[DFT-HSE06] FeAsO4 [Pmn21], Pb substituting for Fe, 1 in 4 (remark: not the ground state; doubtful: the moment doesn't fit the electron count, so bands are partly filled on this k-mesh): calculated widest DOS gap near the Fermi level E_F = 1.392 eV, calculated highest occupied to lowest unoccupied eigenvalue gap = 0.000 eV, net spin magnetic moment per cell = 14.48 Bohr magnetons, maximum site-projected spin moment = 4.229 Bohr magnetons
[HSEsol] Hg2MgTe3 [P3m1, No. 156]: calculated widest DOS gap near the Fermi level E_F = 0.438 eV, calculated highest occupied to lowest unoccupied eigenvalue gap = 0.438 eV
[DFT-PBEsol] MnCaF6 [Fm-3m, No. 225]: calculated widest DOS gap near the Fermi level E_F = 2.401 eV, calculated highest occupied to lowest unoccupied eigenvalue gap = 2.401 eV
[DFT-HSE06] KCdCO3F [P-6c2], Rb substituting for K, 1 in 6: calculated widest DOS gap near the Fermi level E_F = 4.944 eV, calculated highest occupied to lowest unoccupied eigenvalue gap = 4.944 eV [observed: undoped KCdCO3F (P-6m2): optical gap 5.46 eV (powder, UV-vis diffuse reflectance)]
[r²SCANh] SnNa2Br4 [Cmmm, No. 65], neutral V_Br center (5-fold site), calculated in a cell of 28 atoms (remark: doubtful): calculated widest DOS gap near the Fermi level E_F = 1.745 eV
[DFT-HSE06] Al3Ga3AsSb5 [Pm, No. 6]: calculated widest DOS gap near the Fermi level E_F = 0.968 eV, calculated highest occupied to lowest unoccupied eigenvalue gap = 0.968 eV
[revPBE0] In4SnO8 [C2/m], neutral In vacancy (4-fold site), 26-atom cell (remark: doubtful): calculated widest DOS gap near the Fermi level E_F = 2.717 eV
[DSH] B3 BeS, Bi_Be center, 1/16 substitution: calculated widest DOS gap near the Fermi level E_F = 2.465 eV, calculated highest occupied to lowest unoccupied eigenvalue gap = 0.000 eV [observed: undoped BeS (F-43m): band gap 5.5 eV]
[DFT-HSE06] Sr2LuBiO6 [C2/m], neutral Bi-on-Sr antisite, 30-atom cell (remark: doubtful): calculated widest DOS gap near the Fermi level E_F = 2.046 eV
[DFT-HSE06] In4Ga3P6As [Cm]: calculated widest DOS gap near the Fermi level E_F = 1.080 eV, calculated highest occupied to lowest unoccupied eigenvalue gap = 1.080 eV
[HSE03] Pt5S4Se6 [P-3m1, No. 164], neutral Se_Pt center (site 1 of 3), calculated in a cell of 45 atoms: calculated widest DOS gap near the Fermi level E_F = 0.417 eV, calculated highest occupied to lowest unoccupied eigenvalue gap = 0.417 eV
[DFT-PBEsol] Cd5Zn2STe6 [P1], Sb substituting for Te (site 6 of 6), 1 in 12: calculated widest DOS gap near the Fermi level E_F = 0.593 eV, calculated highest occupied to lowest unoccupied eigenvalue gap = 0.000 eV
[DFT-HSE06] Al3PSb2 [P3m1], Si substituting for P (site 2 of 2), 1 in 8: calculated widest DOS gap near the Fermi level E_F = 1.032 eV, calculated highest occupied to lowest unoccupied eigenvalue gap = 0.000 eV
[DFT (LDA)] SnCd3Se4 [I-42m, No. 121]: calculated widest DOS gap near the Fermi level E_F = 0.815 eV, calculated highest occupied to lowest unoccupied eigenvalue gap = 0.815 eV
[TPSSh] AlIn2PAs2 [P3m1, No. 156]: calculated widest DOS gap near the Fermi level E_F = 1.123 eV, calculated highest occupied to lowest unoccupied eigenvalue gap = 1.123 eV
[DD-r²SCANH+SOC] CdCu2GeS2Se2 [C2, No. 5], Zn_Cd center, 1/4 substitution: calculated widest DOS gap near the Fermi level E_F = 1.088 eV, calculated highest occupied to lowest unoccupied eigenvalue gap = 1.088 eV
[RS-DDH] SrCO3 [Ama2, No. 40], B_C center, 1/6 substitution: calculated widest DOS gap near the Fermi level E_F = 4.474 eV, calculated highest occupied to lowest unoccupied eigenvalue gap = 4.070 eV, net spin magnetic moment per cell = 1 Bohr magnetons, maximum site-projected spin moment = 0.389 Bohr magnetons
[TASK] Ag2Hg7P8Br6 [C2/m]: calculated widest DOS gap near the Fermi level E_F = 1.238 eV, calculated highest occupied to lowest unoccupied eigenvalue gap = 1.238 eV
[DD-RSH-CAM] Ag2NaSbBr6 [R3, No. 146], neutral Cu_i center, calculated in a cell of 30 atoms: calculated widest DOS gap near the Fermi level E_F = 2.234 eV, calculated highest occupied to lowest unoccupied eigenvalue gap = 2.234 eV, net spin magnetic moment per cell = 1 Bohr magnetons, maximum site-projected spin moment = 0.438 Bohr magnetons
[r²SCAN50+SOC] Sn2ZrHf2S10 [Cm, No. 8], neutral V_S center (site 3 of 10), calculated in a cell of 30 atoms: calculated widest DOS gap near the Fermi level E_F = 1.794 eV, calculated highest occupied to lowest unoccupied eigenvalue gap = 1.424 eV
[mBEEF] SnGe2N4 [I-42d, No. 122]: calculated widest DOS gap near the Fermi level E_F = 1.344 eV, calculated highest occupied to lowest unoccupied eigenvalue gap = 1.344 eV
[DD-RSH-CAM] post-perovskite NaZnF3 [Cmcm]: calculated widest DOS gap near the Fermi level E_F = 11.09 eV, calculated highest occupied to lowest unoccupied eigenvalue gap = 11.09 eV
[DFT-HSE06] NbLi3O4 [Pmn21, No. 31], neutral O_i center, calculated in a cell of 32 atoms: calculated widest DOS gap near the Fermi level E_F = 6.002 eV, calculated highest occupied to lowest unoccupied eigenvalue gap = 6.002 eV
[r²SCAN+rVV10] HgKC2N2I [Cmcm, No. 63], Sr_K center, 1/6 substitution: calculated widest DOS gap near the Fermi level E_F = 2.585 eV, calculated highest occupied to lowest unoccupied eigenvalue gap = 0.000 eV